{"compound": "Cd₂HgTe₃", "space_group": "No. 36", "method": "hybrid DFT (HSE06)", "calculated band gap [eV]": 1.01}
{"compound": "Cd₄SSe₂Te", "space_group": "No. 38", "method": "HSE12", "calculated band gap [eV]": 1.42}
{"compound": "RbCaBrI₂", "space_group": "No. 11", "system": "(010) face, d_slab = 6.9 Å", "method": "hybrid DFT (HSE06)", "calculated band gap [eV]": 4.37}
{"compound": "VHfTaC₃", "space_group": "No. 107", "system": "(110) face, d_slab = 4.4 Å", "method": "SOGGA", "calculated band gap [eV]": 0.00}
{"compound": "Pd₅Au₄Bi", "space_group": "No. 123", "method": "WC", "calculated band gap [eV]": 0.00}
{"compound": "Mg₂GaAl₃O₈", "space_group": "No. 160", "method": "BEEF-vdW", "calculated band gap [eV]": 3.73}
{"compound": "In₂O₃", "space_group": "No. 148", "system": "(112̄0) face, d_slab = 11.1 Å", "method": "HSE03", "calculated band gap [eV]": 2.17, "experiment": "bulk In2O3 (cubic bixbyite, Ia-3): band gap = 2.9 eV (indirect)"}
{"compound": "LaPd₂Ga", "space_group": "No. 166", "system": "(101̄0) face, d_slab = 7.6 Å", "method": "HISS", "calculated band gap [eV]": 0.00}
{"compound": "SrMgCu₂Ga₂", "space_group": "No. 164", "system": "(112̄0) face, d_slab = 8.5 Å", "method": "HSE12", "calculated band gap [eV]": 0.00}
{"compound": "KFeMo₂O₈", "space_group": "No. 164", "system": "(101̄0) face, d_slab = 9.8 Å", "method": "HSE12", "calculated band gap [eV]": 2.68}
{"compound": "SrCaTa₂N₂O₄", "space_group": "No. 6", "method": "MN12-SX", "calculated band gap [eV]": 2.65, "experiment": "SrCaTa2N2O4 (alloy, I4/mcm): band gap = 2.35 eV (diffuse reflectance)"}
{"compound": "alpha-TeO₂", "system": "(101) face, d_slab = 8.1 Å", "method": "DFT (r2SCAN)", "calculated band gap [eV]": 2.79, "experiment": "bulk TeO2 (P41212): band gap = 3.58 eV (powder, 295 K, diffuse reflectance)"}
{"compound": "Na₃LuCl₆", "space_group": "No. 148", "system": "(112̄0) face, d_slab = 14.0 Å", "method": "hybrid DFT (HSE06)", "calculated band gap [eV]": 5.97}
{"compound": "ZrCoGe", "space_group": "No. 129", "system": "(100) face, d_slab = 3.8 Å", "method": "WC", "calculated band gap [eV]": 0.00}
{"compound": "orthorhombic LuGaO₃", "system": "(100) face, d_slab = 5.5 Å", "method": "r2SCAN+D4", "calculated band gap [eV]": 3.01}
{"compound": "KNa₂VO₄", "space_group": "No. 121", "system": "(100) face, d_slab = 5.7 Å", "method": "HSE03", "calculated band gap [eV]": 4.68}